Calculated properties

Crystal & Symmetry & Case & Theory & Remark & Result & lab value \\
\hline
CeSiO4 & I41/amd & - & hybrid DFT (HSE06) & - & formation energy -3.18 eV per atom & formation enthalpy -1972 kJ/mol (powder, 298 K, oxide melt solution calorimetry) \\
Ba$_{3}$InTe$_{4}$I & No. 140 & - & DFT (r2SCAN) & - & density ρ 5.51 g cm⁻³; energy relative to the most stable decomposition products 42 meV per atom; atomisation energy per atom 3.73 eV per atom & - \\
Ti$_{5}$SnS$_{4}$ & No. 187 & without spin polarization & DFT-PBE & - & bulk elastic modulus 128 GPa & - \\
TlHgF$_{2}$ & No. 139 & - & DFT (r2SCAN) & - & formation energy -1.60 eV per atom & - \\
CeCo4P2 & Cmmm & - & DFT (r2SCAN) & - & total magnetic moment per atom 0.75 μB per atom & - \\
Mn$_{2}$SbN$_{3}$ & No. 38 & - & DFT-PBE & - & cell volume per atom 12.7 Å3/atom & - \\
α-manganese sulfate & - & - & r²SCAN+U, fully quasi-harmonic & - & average linear thermal expansivity at T = 300 K from a full QHA calculation with r2SCAN+U 11.7 ×10⁻⁶ K⁻¹ & - \\
YPt$_{2}$Ge$_{2}$ & No. 139 & - & DFT (r2SCAN) & - & cell volume per atom 18.5 Å3/atom & - \\
PbS2O7 & C2 & - & r²SCANh & - & computed band gap E$_{g}$ 6.18 eV & - \\
Y3Si5 & P-62m & - & DFT-PBE & - & total magnetic moment per atom 0.00 μB per atom & - \\
Li$_{4}$BiSe$_{2}$I$_{3}$ & No. 160 & - & r²SCAN+D4 & - & total magnetic moment per atom 0.00 μB per atom & - \\
MnTaO$_{4}$ & No. 2 & - & a Pourbaix diagram (r²SCAN+rVV10, with tabulated energies of ions and oxides) & - & highest atomic fraction in aqueous or gaseous species (excluding O and H atoms) at pH 0 over the potential range 1.23 to 1.8 V 50 %; Pilling–Bedworth ratio for the O-containing solids formed at the material's least stable point from 1.23 to 1.8 V at pH 0 0.6; worst-case Pourbaix instability (pH = 0, E = 1.23 to 1.8 V) 0.24 eV per atom & - \\
Pt$_{9}$B & No. 162 & - & DFT (r2SCAN) & - & cell volume per atom 14.7 Å3/atom & - \\
Na2RuTaO6 & P21/c & - & DFT (r2SCAN) & - & computed minimum direct band gap 0.82 eV & - \\
CsSbCl6 & C2/c & - & DFT-PBE & - & cell volume per atom 34.5 Å3/atom & - \\
Cs$_{2}$KCd$_{3}$P$_{3}$ & No. 189 & - & r²SCANh & - & computed band gap E$_{g}$ 1.02 eV & - \\
Zr2Sb & I4/mmm & - & DFT-PBE & - & cell volume per atom 22.8 Å3/atom & - \\
Th3Si4Cl2 & P-3m1 & - & r²SCAN+rVV10 & - & computed band gap E$_{g}$ 0.00 eV & - \\
AcAg$_{2}$BS$_{4}$ & No. 121 & - & DFT-PBE & - & density ρ 5.93 g cm⁻³; energy relative to the most stable decomposition products 23 meV per atom; atomisation energy per atom 4.26 eV per atom & - \\
LiMnS$_{2}$ & No. 58 & - & r²SCAN+rVV10 & - & formation energy -1.18 eV per atom & - \\
copper(I) bromide & No. 225 & - & r²SCAN+D4 & - & formation energy -0.17 eV per atom & CuBr (sphalerite, F-43m): formation enthalpy -104.6 kJ/mol \\
CrTaN$_{2}$ & No. 194 & - & DFT (r2SCAN) & - & formation energy -1.05 eV per atom & - \\
VMo$_{3}$ & No. 166 & without spin polarization & DFT (r2SCAN) & - & bulk elastic modulus 256 GPa & - \\
Pr$_{2}$Ta$_{2}$O$_{7}$Cl$_{2}$ & No. 12 & - & hybrid DFT (HSE06) & 4f levels left out & computed band gap E$_{g}$ 4.78 eV & - \\